crystal  space group  case  measured  theory  remark  result
NiAs-type palladium monotelluride  -  -  volume = 21.17 Å³/atom (diffraction)  r2SCAN  -  volume per atom 21.8 Å^3/atom
MgRh5P  P4/mmm  -  -  SevenNet-l3i5 (machine-learned potential)  without LO-TO splitting  ω_max(Γ) 301 cm⁻¹
CFN  Pmmn  -  -  vdW-DF3-opt1  -  computed Eg^dir 5.315 eV
tetragonal FeLaSi₃  I4mm  -4.5% uniaxial strain along [110]  -  SCAN  -  computed bandgap 0.00 eV
trigonal ZnCd₂Se₂Te  P3m1  -  -  HSE06  -  absorption edge at α = 10 μm⁻¹ 3.006 eV; reflectance at 589 nm 21.94 %; n at 589 nm 2.747; k (589 nm) 0.188; n at 193 nm 1.785; k (193 nm) 2.072
orthorhombic ordered In₀.₄Ga₀.₆As  Imm2  +3% biaxial strain in the (001) plane  -  r2SCAN  -  energy difference ΔE with respect to the unstrained lattice 13.20 meV atom⁻¹; half-trace of the in-plane stress tensor (compression negative) 2.774 GPa
hexagonal LiICl₂  P6₃/mmc  at 0.5 GPa  -  PBEsol  -  volume per atom 25.7 Å^3/atom
monoclinic Na₃BrI₂  Cc  -  -  r2SCAN  doubtful: it includes the strain energy of another functional's geometry  E_f -1.62 eV atom⁻¹
trigonal Hg₂SrP₂  P3̄m1  -  -  PET-MAD-S 1.6 (machine-learned potential)  -  C44 15.38 GPa; isotropic Poisson ratio (VRH) 0.299; polycrystalline longitudinal elastic wave velocity vl 3.406 km s⁻¹; speed of sound (shear waves, polycrystal) 1.823 km s⁻¹; Debye characteristic temperature from elastic data 209.3 K
AgAl2Te4  P-42m  -  -  AM05  -  E_f -0.25 eV atom⁻¹
orthorhombic GaAlS₂Te  Imm2  -  -  WC  doubtful: it includes the strain energy of another functional's geometry  total energy with respect to the Pmm2-ordered phase 0.014 meV atom⁻¹
tetragonal Nb₄Ti  I4/m  -  -  HSE06  doubtful: it includes the strain energy of another functional's geometry  E_f 0.04 eV atom⁻¹
triclinic C₆H₈F₄Hg₂N₂  P1̄  -  -  r²SCAN+D3(BJ)  -  computed Eg^dir 2.792 eV
tetragonal NiCa₂O₃F  P4/nmm  -  -  r2SCAN  -  density 4.126 g/cm3; average nearest-neighbor distance ⟨dNN⟩ 2.047 angstrom; cell parameter a 3.641 angstrom; length of lattice vector c 12.50 angstrom; avg. NN distance at the Ca site (9 neighbors) 2.541 angstrom
monoclinic SnMg₂Si₂O₈  C2/m  -  -  HSE06  -  avg. NN distance at the Si site (6 neighbors) 1.813 angstrom
hexagonal LiAu₅  P6̄2m  -  -  PBEsol  -  bulk modulus K 139 GPa
monoclinic Si₅S₆  C2/m  +0.8% uniaxial strain along [100]  -  HSE06  -  N(E) within ~0.4 eV of EF 0.236 states/eV per atom
monoclinic CdBH₅  C2/c  -0.5% biaxial strain in the (001) plane  -  HSE06  -  computed bandgap 3.56 eV
Rh7Tl  Fm-3m  -  -  PET-OMat-S (machine-learned potential)  without LO-TO splitting  ω_max(Γ) 233 cm⁻¹
orthorhombic indium(II) sulfide  Pnnm  +1.5% uniaxial strain along [001], other dimensions held  unstrained InS (orthorhombic, Pnnm): electron mass = 0.4 m_e  PBEsol+D3(BJ)  doubtful: a control may not isolate what it is meant to, or may not be quite as described  average electron effective mass 0.37 m_e
Rb2ZrClBr5  I4mm  -  -  vdW-DF  -  computed bandgap 2.61 eV
orthorhombic PtRu  Pmma  on the lattice of FePt  -  HSE06  -  N(E) within ~0.4 eV of EF 1.125 states/eV per atom
tetragonal Ni₄Pt₃Si  P4/mmm  at 9 GPa  -  r2SCAN  -  cell parameter a 2.704 angstrom; length of lattice vector c 13.16 angstrom; density 14.64 g/cm3; average nearest-neighbor distance ⟨dNN⟩ 2.475 angstrom; avg. NN distance at the Pt site (12 neighbors) 2.635 angstrom
hexagonal PdFe₃Co₄  P6̄m2  -  -  OFR2  -  magnetic moment per atom 1.84 μ_B/atom